{"formula": "Sr3P4", "sg": "Fdd2", "case": "(010) surface, 8.6 Å film", "xc": "HSE06", "calculated electronic band gap [eV]": 1.68}
{"formula": "CsCl-type ZrOs", "case": "Co incorporated on the Os sublattice, 12.5% Co doping", "xc": "PBE", "length of lattice vector a [Å]": 3.274, "mean dopant–neighbour distance over the 8 closest atoms [Å]": 2.823, "relative change in volume per atom [%]": -0.742}
{"formula": "ZrSnS4", "sg": "P2/m", "case": "sheet, 2 layers", "xc": "HSE06", "calculated electronic band gap [eV]": 1.03}
{"formula": "pilsenite (Bi4Te3)", "sg": "R-3m", "case": "P incorporated on the Te sublattice (3-fold site), 1-in-12 replacement", "xc": "LDA", "remark": "doubtful: it includes the strain energy of another functional's geometry", "substitution energy E_sub [eV]": 0.97}
{"formula": "Ge3Si2C", "sg": "P3m1", "case": "neutral O at an interstitial site, simulation box of 24 atoms", "xc": "GFN1-xTB (tight binding)", "near-Fermi-level density of states (DOS, window half-width ≈ 0.4 eV) [states/eV per atom]": 0.136}
{"formula": "InGaN2", "sg": "P3m1", "case": "S substituting for N (site 3 of 6), 1 in 18", "xc": "PBEsol", "length of lattice vector a [Å]": 3.392, "lattice constant c [Å]": 16.71, "mean dopant–neighbour distance over the 4 closest atoms [Å]": 2.428, "relative change in volume per atom [%]": 3.576}
{"formula": "ordered SnS0.5Se1.5", "case": "two-dimensional structure", "xc": "HSE06", "remark": "doubtful", "valence band maximum below the vacuum level [eV]": 6.52}
{"formula": "ordered InP0.75Sb0.25", "sg": "P3m1", "case": "neutral In vacancy defect (site 3 of 4), simulation box of 32 atoms", "xc": "PBE", "remark": "doubtful: the moment doesn't fit the electron count, so bands are partly filled on this k-mesh", "total spin moment ms of the cell [Bohr magnetons]": 1.148, "highest spin magnetic moment among all atomic sites [Bohr magnetons]": 0.319}
{"formula": "Ta2NbGe6", "sg": "C222", "case": "(001) surface, 20.3 Å film", "xc": "vdW-DF-cx", "WF [eV]": 4.29}
{"formula": "ThHg2", "case": "thin film exposing the (11-20) face, approx. thickness 7 Å, Zn instead of the outermost Hg", "xc": "PBEsol", "near-Fermi-level density of states (DOS, window half-width ≈ 0.2 eV) [states/eV per atom]": 1.067}
{"formula": "InAlAsSb", "sg": "Pmm2", "case": "neutral Al interstitial, 32-atom cell, from the pure elements", "xc": "PBE", "remark": "doubtful", "formation enthalpy [eV]": 2.08}
{"formula": "ordered HfS0.5SeTe0.5", "sg": "Pm", "case": "two-dimensional structure, 1-layer slab", "xc": "PBE+D3(BJ)", "remark": "doubtful", "WF [eV]": 4.81}
{"formula": "Ag2CuSn", "sg": "Pmm2", "xc": "PBE", "near-Fermi-level density of states (DOS, window half-width ≈ 0.4 eV) [states/eV per atom]": 0.275}
{"formula": "LiMgZnMn3O8", "sg": "R3m", "xc": "MACE-MPA-0 (machine-learned potential)", "volume per atom [Å³ per atom]": 10.6}
{"formula": "FeNiP", "sg": "P-62m", "case": "neutral antisite Fe on the Ni sublattice, simulation box of 27 atoms", "xc": "PBE", "near-Fermi-level density of states (DOS, window half-width ≈ 0.4 eV) [states/eV per atom]": 0.709, "DOS spin polarization near EF [%]": -55.04, "total spin moment ms of the cell [Bohr magnetons]": 13.24, "highest spin magnetic moment among all atomic sites [Bohr magnetons]": 1.698}
{"formula": "rutile TiO2", "sg": "P42/mnm", "case": "(001) surface, 5.9 Å film", "xc": "PBEsol", "valence band maximum below the vacuum level [eV]": 6.86, "experiment": "ionisation energy 7.57 eV (single crystal, (001) face, UPS work function plus XPS valence-band edge)"}
{"formula": "antimony trisulfide (Sb2S3)", "sg": "R-3m", "case": "two-dimensional structure, 1-layer slab", "xc": "HSE06@PBE", "valence band maximum below the vacuum level [eV]": 6.05}
{"formula": "ThSb2", "case": "(100) film, about 9 Å thick, with P for the outermost Sb", "xc": "PBEsol", "mean nearest-neighbour distance [Å]": 2.908, "distance between the outermost atomic planes [Å]": 6.450, "distance from a substituted site to the nearest host atom in the film [Å]": 2.714}
{"formula": "2H-SiC", "sg": "P63mc", "xc": "PBE+D3", "calculated smallest valence-to-conduction band gap at the same k-point [eV]": 4.037, "experiment": "SiC (cubic, F-43m): smallest direct gap 6.0 eV (300 K)"}
{"formula": "ordered AlSb0.25As0.75", "sg": "P-42m", "case": "ε_biaxial = +1.5%, strain plane (001)", "xc": "PBEsol", "calculated widest gap in the density of states around EF [eV]": 0.546, "calculated HOMO-LUMO gap [eV]": 0.546}
{"formula": "Li3AlGa2S3Se3", "sg": "Cm", "xc": "PBEsol", "formation energy [eV per atom]": -0.94}
{"formula": "In2S2Se", "sg": "C2", "xc": "PET-OMat-S (machine-learned potential)", "formation energy [eV per atom]": -0.50}
{"formula": "Ti2VN3", "sg": "I4/mmm", "case": "Co incorporated on the vanadium sublattice, 1-in-5 replacement", "xc": "r²SCAN", "length of lattice vector a [Å]": 2.964, "lattice constant c [Å]": 12.63, "mean dopant–neighbour distance over the 6 closest atoms [Å]": 2.094, "relative change in volume per atom [%]": -0.143}
{"formula": "Ga2AlAsSb2", "sg": "Imm2", "case": "(100) surface, 8.6 Å film", "xc": "HSE06@PBE", "calculated smallest valence-to-conduction band gap at the same k-point [eV]": 1.039}